Simulation summary

r2SCAN meta-GGA gives MoTi5Si2 (P-4m2, No. 115) an average DOS within approximately ±0.2 eV of the Fermi level of 1.308 states/eV per atom.

RPA@r2SCAN predicts that InNiPd (P4/nmm, No. 129) has a formation enthalpy of -0.24 eV/atom.

DFT (PBEsol) gives Ca4TeSI2 (P2/m, No. 10) an average DOS within approximately ±0.2 eV of the Fermi level of 0.459 states/eV per atom, a Hill shear modulus of 21.00 GPa, a polycrystalline Young's modulus (Hill) of 52.52 GPa, a Poisson's ratio (Hill) of 0.251, a polycrystalline longitudinal elastic wave velocity v_l of 3.902 km s⁻¹ and a speed of sound (shear waves, polycrystal) of 2.251 km s⁻¹.

r2SCAN meta-GGA predicts that Cd2MgP2 (P-3m1, No. 164) has a calculated energy gap of 0.71 eV.

r2SCAN meta-GGA predicts that Sr3CaS4 (Cmmm) has an a-axis lattice constant of 8.439 Å, a b-axis length of 11.93 Å, a unit-cell parameter c of 4.219 Å, a mass per unit volume of 3.371 g/cm³ and a mean nearest-neighbour distance of 2.958 Å.

PBE0 predicts that AlScN2 (R3m, No. 160) (at 3 GPa) has a calculated energy gap of 4.91 eV.

r2SCAN+rVV10 predicts that In2ZnNi6Sc3 (Immm, No. 71) has a formation enthalpy of -0.44 eV/atom.

r2SCAN meta-GGA predicts that Bi2Ba3 (P-3m1, No. 164) (on the lattice of Sr3Bi2) has a lowest zone-center optical phonon frequency (negative if imaginary) of 53.76 cm-1.

MACE-MPA-0+D3(BJ) (machine-learned potential) gives CaH4O2Br2 (C2/m, No. 12) (remark: without LO-TO splitting) a highest Γ-point phonon frequency of 3451 cm-1.

HSE06 hybrid DFT gives Al2InYN4 (I-4, No. 82) (+4.5% biaxial strain in the (001) plane, other dimensions held) a calculated energy gap of 2.51 eV.

HSE06 hybrid DFT gives RhIrMoV (Pmmm, No. 47) an average volume per atom of 13.9 Å³ per atom.

HSE12s gives CaSr3Br8 (I4/mmm, No. 139) a calculated minimum direct band gap of 5.287 eV, a Hill shear modulus of 9.51 GPa, a polycrystalline Young's modulus (Hill) of 25.88 GPa, an elastic stiffness constant C11 of 65.72 GPa, an elastic stiffness constant C12 of 13.84 GPa and an elastic stiffness constant C13 of 13.79 GPa.

DD-r2SCANH predicts that Ga3InN4 (Amm2, No. 38) (-1% biaxial strain in the (001) plane) has a calculated energy gap of 2.08 eV. When In0.25Ga0.75N (alloy, wurtzite, P63mc) is measured, the band gap is 2.71 eV (film, spectroscopic ellipsometry).

r2SCAN meta-GGA gives TiW2C2 (Immm) (on the lattice of TiV2C2) an EPC constant λ of 0.829 and an electronic mean free path ℓ at 300 K of 3.382 nm.

r2SCAN meta-GGA gives Cu3Au-type Ni3Pt a magnetic moment of 0.71 Bohr magnetons per atom. As measured, Ni3Pt (Pm-3m) has a saturation moment per atom of 0.415 μB (Cu3Au type, 0 K, ordered state).

DFT (PBEsol) predicts that Ga2Mo2LaC (P4/mmm, No. 123) has a bulk modulus B of 158 GPa.

PET-MAD-S 1.6 (machine-learned potential) predicts that Al2GaAs2Sb (I-4m2, No. 119) has an elastic stiffness constant C44 of 45.22 GPa, a Poisson's ratio (Hill) of 0.260, a Vickers hardness H_V from an empirical formula of 5.269 GPa, a polycrystalline longitudinal elastic wave velocity v_l of 4.960 km s⁻¹, a speed of sound (shear waves, polycrystal) of 2.824 km s⁻¹ and a Debye temperature Θ_D from the average sound velocity of 319.6 K.

HSE06 hybrid DFT gives Mg3BN3 (P4/mmm, No. 123) (+1.5% biaxial strain in the (001) plane) (remark: without LO-TO splitting) a highest Γ-point phonon frequency of 1785 cm-1.

DD-RSH-CAM predicts that ScKPo2 (P6_3/mmc, No. 194) has a calculated energy gap of 1.29 eV.

DFT (PBEsol) predicts that CdBaCO3F2 (P6_3/m, No. 176) has an average volume per atom of 13.2 Å³ per atom.

HSE06+D3(BJ) predicts that Sn2TiS6 (P-31m, No. 162) has an elastic stiffness constant C33 of 43.09 GPa, an elastic stiffness constant C44 of 13.72 GPa and a Poisson's ratio (Hill) of 0.245.

HSE06 hybrid DFT predicts that Co2CaSi2 (I4/mmm, No. 139) (-2.4% biaxial strain in the (001) plane) has an average DOS within approximately ±0.2 eV of the Fermi level of 0.218 states/eV per atom, an elastic strain energy of 15.89 meV atom⁻¹ and a ⟨σ_∥⟩ (tension positive) of -7.412 GPa.

r2SCAN+rVV10 gives HfWSe3Te (P3m1, No. 156) a bulk modulus B of 40 GPa.

vdW-DF-cx gives Ta3Si (I4/mmm, No. 139) (on the lattice of Zr3Si) an average DOS within approximately ±0.2 eV of the Fermi level of 1.355 states/eV per atom and a Fermi velocity averaged over the Fermi surface of 2.227 10⁵ m/s.

LDA (VWN) predicts that PdBaH6 (R-3m, No. 166) has a calculated energy gap of 2.04 eV.

HSE06 hybrid DFT gives NbHf3N3 (R3m, No. 160) a calculated energy gap of 0.00 eV.

GFN1-xTB (tight binding) predicts that Pt7Zr (Fm-3m, No. 225) (remark: without LO-TO splitting) has a highest Γ-point phonon frequency of 150 cm-1.

HSE06 hybrid DFT gives Bi4MgO8 (P-1, No. 2) (+2% biaxial strain in the (001) plane) a calculated energy gap of 1.90 eV.

MACE-MPA-0 (machine-learned potential) predicts that Zn4BeS2Se3 (R3m, No. 160) has a lowest zone-center optical phonon frequency (negative if imaginary) of 40.51 cm-1.

HSE06 hybrid DFT predicts that Ga2NP (P3m1, No. 156) (+1.2% biaxial strain in the (10-10) plane) (remark: doubtful: the average over energy may be far from the value at the Fermi level itself, and can even change the other way) has an average DOS within approximately ±0.2 eV of the Fermi level of 0.046 states/eV per atom.

r2SCAN meta-GGA predicts that CoS (F-43m, No. 216) (remark: without LO-TO splitting) has a highest Γ-point phonon frequency of 404 cm-1.

HSE06 hybrid DFT gives MoScN3 (Pmc2_1, No. 26) a calculated minimum direct band gap of 2.477 eV.